compound	symmetry	case	theory	remark	result	observed
NbCoGe	Pnma, #62	-	r2SCAN	-	formation energy -0.4 eV per atom	-
Sr4Pd2Au	R-3m, #166	R-3m-ordered, unlike-pair fraction 50%	r2SCAN	-	density of states within about 0.4 eV of the Fermi energy 0.494 states/eV per atom; total energy minus that of the R-3m configuration in which 100% of pairs are unlike -7.228 meV per atom	-
CrNi2Rh	P4/mmm, #123	-	PBEsol+DMFT	-	maximum PM-phase persistent d-shell moment 2.340 μ_B; instantaneous d-shell moment (maximum over sites) 3.004 μ_B	-
Hf2Co3Ni4	C2/m, #12	-	OFR2	doubtful: it includes the strain energy of another functional's geometry	formation energy -0.4 eV per atom	-
wurtzite-kesterite Ag2ZnSiS4	-	ε_[010] = -1.5%, uniaxial	HSE06	-	volume per atom 21 Å³/atom	-
Pt5Au	Cmmm, #65	-	r2SCAN	-	mass density 20.70 g/cc; mean distance to the closest neighbouring atom 2.784 Å; cell parameter a 3.996 Å; lattice constant b 11.93 Å; lattice parameter c 3.945 Å; average Au-site bond length (12 nearest neighbors) 2.816 Å	-
C14H4S12	P-1, #2	+2.4% biaxial strain parallel to (010), zero out-of-plane strain	r2SCAN+D3(BJ)-ATM	-	me* 2.70 m0	-
C9Fe3O9Te2	P-1, #2	-	rVV10	-	volume per atom 17 Å³/atom	volume = 17.23 Å³/atom (diffraction)
MoWRu6Ge8	R3, #146	-	SCAN	-	calculated bandgap 0.0 eV	-
CoPd3	P6_3/mmc, #194	-	PBEsol	-	elastic stiffness c13 145.2 GPa; elastic stiffness c33 330.0 GPa; elastic stiffness c44 38.41 GPa; largest atomic spin magnetic moment 2.121 μ_B; ν (Hill average) 0.375; longitudinal wave velocity of the polycrystalline aggregate 4.942 km s⁻¹	CoPd3 (phase not stated): ordered moment = 2 μB (for Co, neutron diffraction)
KLiSn4Cl10	I422, #97	3 GPa	PBEsol	doubtful: the result may have an error that comes from the set-up or the analysis	me* 0.45 m0	-
TiFe3Cd2	P4/mmm, #123	using the TiFe3Al2 cell parameters	PBEsol	-	mean distance to the closest neighbouring atom 2.467 Å; average Cd-site bond length (8 nearest neighbors) 2.545 Å	-
SiI3At	Pmn2_1, #31	-	rev-vdW-DF2	-	mh* (harmonic average over directions) 0.965 m0	-
CoNi7B4	Amm2, #38	ε_[001] = -1%, uniaxial	SevenNet-0 (machine-learned potential)	-	volume per atom 9 Å³/atom	-
CH6F6N3P	R-3m	-	HSE06+D3	-	volume per atom 9 Å³/atom	volume = 9.95 Å³/atom (diffraction)
HfAl2F8	C2/m, #12	-	PET-MAD-S 1.6 (machine-learned potential)	-	formation energy -3.6 eV per atom	-
Al6NAs5	R3	-	MACE-MPA-0 (machine-learned potential)	-	elastic stiffness c44 25.35 GPa; ν (Hill average) 0.331; theoretical Vickers hardness (Hv, empirical model) 4.418 GPa; longitudinal wave velocity of the polycrystalline aggregate 5.603 km s⁻¹; S-wave velocity of the polycrystalline material 2.817 km s⁻¹; Debye temperature from elastic constants 342.7 K	-
C10H12P2O8S2	P-1, #2	-	LDA	-	calculated bandgap 2.9 eV	-
HfNiGa2	Cmcm	-	HSE06	-	formation energy -0.6 eV per atom	-
GeSn2Se2Te	Fmm2	-	PBEsol	-	formation energy -0.3 eV per atom	-
TaRh	Pnma, #62	-	PET-MAD-S 1.6 (machine-learned potential)	-	lowest optical-branch frequency at the BZ center (negative for an imaginary mode) -30.37 cm^-1	-
LaRe2B2	I4/mmm, #139	-	LDA	-	formation energy -0.1 eV per atom	-
vanadium(II) sulfide	P6_3mc, #186	ferromagnetic alignment	PBEsol	-	volume per atom 19 Å³/atom	VS (P63/mmc): volume = 14.21 Å³/atom (diffraction)
YTaN2	P3m1, #156	P3m1-ordered, unlike-pair fraction 38%	PBEsol	-	density of states within about 0.4 eV of the Fermi energy 0.192 states/eV per atom; total energy with respect to the P63/mmc-ordered phase 110.7 meV per atom	-
YRu3AlSn	P6/mmm, #191	-	r2SCAN	-	density of states within about 0.4 eV of the Fermi energy 1.019 states/eV per atom; total energy with respect to the P-6m2-ordered phase -1.296 meV per atom	-
YCuF6	R-3	-	PBEsol	-	magnetic moment per atom 0.2 Bohr magnetons per atom	-
CN6O	Pnma, #62	+2.25% (001) biaxial strain	HSE06+D3(BJ)	-	calculated minimum direct band gap 4.916 eV	-
hexagonal Mn3Ge	-	ε_[0001] = +1.5%, uniaxial	MACE-MPA-0 (machine-learned potential)	-	E_strain 1.801 meV per atom; uniaxial stress (tension positive) 3.203 GPa	-
filled beta-cristobalite-type CsTaN2	-	-	PBEsol	without LO-TO splitting	ω_max(Γ) 1121 cm^-1	-
Hf2ScN	P6_3/mmc, #194	-	optB88-vdW	-	density of states within about 0.2 eV of the Fermi energy 1.030 states/eV per atom	-
SrCdW2O8	I-4, #82	-	PBEsol	-	me* 0.87 m0	-
SrYF5	P4/mmm, #123	-	r2SCAN	doubtful	mh* (harmonic average over directions) 3.664 m0	-